VAl2F4 (space group I4/mmm)
functional: r2SCAN meta-GGA
remark: without LO-TO splitting
top optical phonon: 657 cm⁻¹

CrB-type SiY
functional: DFT (PBEsol)
remark: without LO-TO splitting
top optical phonon: 348 cm⁻¹

N (space group P63/mmc), +4.5% uniaxial strain along [11-20], other dimensions held
functional: HSE06+D3
remark: without LO-TO splitting
top optical phonon: 2555 cm⁻¹
lab value: unstrained N2 (Pa-3): highest zone-centre phonon 2328 cm⁻¹ (Raman)

tetragonal Au3Cl4Cu (space group I-42m)
functional: DFT (PBEsol)
remark: without LO-TO splitting
top optical phonon: 242 cm⁻¹

monoclinic Ag5Sn (space group C2), -3% biaxial strain in the (100) plane
functional: PET-MAD-S 1.6 (machine-learned potential)
remark: without LO-TO splitting
top optical phonon: 173 cm⁻¹

HfNbC (space group Fmmm)
functional: DFT (PBEsol)
remark: without LO-TO splitting
top optical phonon: 501 cm⁻¹

tetragonal Ba2Cl2MgS2 (space group I4/mmm)
functional: DFT (PBEsol)
remark: without LO-TO splitting
top optical phonon: 389 cm⁻¹

monoclinic AgO3Ta (space group C2/m), +0.8% biaxial strain in the (010) plane
functional: DFT (PBEsol)
remark: without LO-TO splitting
top optical phonon: 907 cm⁻¹

monoclinic IO2SbZn (space group P2_1/m)
functional: DFT (PBEsol)
remark: without LO-TO splitting
top optical phonon: 583 cm⁻¹

trigonal PtS4Ti (space group P-3m1)
functional: r2SCAN+D3(BJ)
remark: without LO-TO splitting
top optical phonon: 373 cm⁻¹

monoclinic AlO4P (space group P2_1)
functional: HISS
remark: without LO-TO splitting
top optical phonon: 1310 cm⁻¹

orthorhombic Br2ITl3 (space group Immm)
functional: SevenNet-l3i5 (machine-learned potential)
remark: without LO-TO splitting
top optical phonon: 77 cm⁻¹